Computed values

| compound | space group | theory | calculated band gap [eV] | experiment |
|---|---|---|---|---|
| triclinic LiWO₂ | P1̄, triclinic | HSE06 | 1.6 | - |
| orthorhombic CsHf₂Se₆ | Immm, orthorhombic | HSE06 | 0.0 | - |
| monoclinic CsCuTe₄ | P2₁/c, monoclinic | HSE06 | 1.0 | - |
| tetragonal Cu₂IBr | P4̄m2, tetragonal | HSE06 | 2.4 | - |
| orthorhombic RbPO₃ | Pnma, orthorhombic | DD-r2SCANH with spin-orbit coupling | 9.6 | - |
| YCuAl2 | Cmcm | r²SCAN | 0.0 | - |
| BiTeF | R-3m | HSE06 | 1.7 | - |
| tetragonal Li₂CdSiS₄ | I4̄, tetragonal | HSEsol | 4.3 | Li2CdSiS4 (Pmn21): band gap = 3.76 eV |